First-principles data

According to HSE06, K2TeS2 (space group Cmc21) has a computed smallest direct band-gap energy Eg,dir of 1.89 eV.

At the PBEsol level, BiCdSrH (space group P-3m1) shows a direction-averaged CLTE (PBEsol, full QHA, T = 300 K) of 23.7 ×10⁻⁶ K⁻¹ and a PBEsol percentage of the other modes' thermal expansion cancelled at 300 K by phonons that stiffen on expansion of 0.0 %.

According to r²SCAN, MoSe2S2 (space group R-3) has a flat-surface absorptance averaged over the solar spectrum of 66 %, a visible light transmittance of a film 200 nm thick of 3 %, a ratio of the second-largest to the largest principal plasma energy of 1, a reflectivity at 555 nm of 16 %, a plasmonic quality factor −ε1/ε2 at 555 nm of 0.00 and a polarization-dependent reflectance difference (555 nm) of 3 points.

According to PBEsol, Th2BiN2 (space group I4/mmm) (wavelength: 633, thickness: 10) has a b* value of -11, a C* (CIE L*C*h) of 12, a flat-surface absorptance averaged over the solar spectrum of 57 %, a daylight transmission through a film of thickness 10 nm of 58 % and a hyperbolic bandwidth of 1.15 eV.

According to r²SCAN, kesterite SnZnCu2S4 has a smallest direct gap of the r2SCAN band structure underlying the model of 0.47 eV.

At the r²SCAN level, ordered Ba0.5Sr0.5 (space group Cmmm) shows a mass density of 3.11 g cm⁻³ and a cohesive energy of the solid of 1.91 eV/atom.

At the r2SCAN+rVV10 level, SnHgS3 (space group C2221) shows a ΔEf of -0.33 eV/atom.

At the r²SCAN level, Rh7Sc4Ge6 (space group Im-3m) shows a net spin moment of 0.00 μB/atom.

At the r2SCAN+rVV10 level, ThNI (space group P4/nmm) shows a DOS effective mass of electrons mde of 1.06 m₀, a m*e along the lightest axis of 0.56 m₀, an effective electron mass mn* in the direction of largest mass of 6.14 m₀, an energy separation to the next conduction band at the CBM of 0.64 eV, a DOS effective mass md* for holes of 5.04 m₀ and a mh* along the lightest direction of 0.89 m₀.

At the r²SCAN level, Pd3ScH (space group Pm-3m) shows a ΔEf of -0.71 eV/atom.

At the r2SCAN+D4 level, AlAuSe2 (space group Ibam) shows a volume per atom of 24.4 Å3/atom.

At the r²SCAN level, Zr5CSb3 (space group P63/mcm) shows a ΔEf of -0.88 eV/atom.

At the r2SCAN+rVV10 level, Y4C4I3 (space group C2/m) shows a mass density of 5.21 g cm⁻³, a ΔE vs. competing phases of 14 meV/atom, a cohesive energy of the solid of 5.73 eV/atom and a DOS at the Fermi level of 0.19 per eV per atom.

According to r²SCAN, Pt6SrP2 (space group Pa-3) has a ΔEf of -0.75 eV/atom.

At the r²SCAN level, RhZr2 (space group P6222) shows an electron group velocity at the Fermi surface of 1.57 10⁵ m/s.

At the HSE06 level, Sc2S3 (space group C2/m) shows a ΔEf of -2.15 eV/atom. Measurements on Sc2S3 (Fddd) find a formation enthalpy of -1171.5 kJ/mol (298 K).

According to PBEsol, InTiNbN4 (space group Ima2) has an electronic contribution to the dielectric constant of 11.78, a lowest Γ-point optical vibrational wavenumber of -43 1/cm and a top of the phonon spectrum at Γ with the LO–TO correction applied of 804 1/cm.

According to Boltzmann equation in PET-MAD (on a structure that the potential relaxed and DFT didn't), ThLa2O4Se (space group P4/mmm) (temperature: 300) has a phonon MFP at 50% of cumulative κL at 300 K from the Boltzmann transport equation with an MLIP of 15.3 nm.

At the r²SCAN level, IrNaO3 (space group Cmcm) (substrate: MgO(111)) shows an epitaxial strain on MgO(111) (best simple match) of 12 % and a minimum coincidence cell area A_min on MgO(111) for misfit up to 2% of 153 Å².

According to r²SCAN, TaW2B2 (space group P4/mbm) has a net spin moment of 0.00 μB/atom.

At the r2SCAN+rVV10 level, LaCuO3 (space group Pm-3m) shows a volume per atom of 11.2 Å3/atom. In experiments on LaCuO3 (P4/mmm), the volume is 11.59 Å³/atom (diffraction).

At the r²SCAN level, BeZnCl4 (space group I-4) shows a volume per atom of 23.4 Å3/atom.

At the HSE06 level, AlGaCu2Se2S2 (space group C2) shows a computed smallest direct band-gap energy Eg,dir of 2.18 eV.

At the r²SCAN level, IrRhB2 (space group P-6m2) shows a ρ(300 K) for 8 nm × 8 nm wire from r2SCAN of 14.1 uOhm cm.

According to HSE06, Cs2GeI4 (space group Fmm2) has a computed E_gap of 1.46 eV.

At the PBEsol level, dolomite-type BaSnB2O6 shows a volume per atom of 12.8 Å3/atom.

According to HSE06, Bi2SrO6 (space group P-31m) has a computed E_gap of 2.92 eV. In experiments on it, the band gap is 1.93 eV (PbSb2O6 type).

According to r²SCAN, InZnCl3 (space group R3m) has a volume per atom of 23.6 Å3/atom.

According to r²SCAN, Tl2I3Br (space group I4mm) has a computed smallest direct band-gap energy Eg,dir of 2.05 eV.

According to G0W0@r2SCAN, SnCs2P2 (space group Ibam) has a minimum direct G0W0 band gap (r2SCAN starting point) of 2.85 eV and an energy of the minimum direct gap above Eg in r²SCAN-based G₀W₀ of 0.31 eV.

According to r2SCAN, of the electrons alone, at long wavelengths, ZnTb2BaO5 (space group Pnma) has a refractive index n of 2.062 and a birefringence Δn of 0.023.

At the r²SCAN level, LaCaSrN2 (space group P3m1) shows a volume per atom of 23.6 Å3/atom.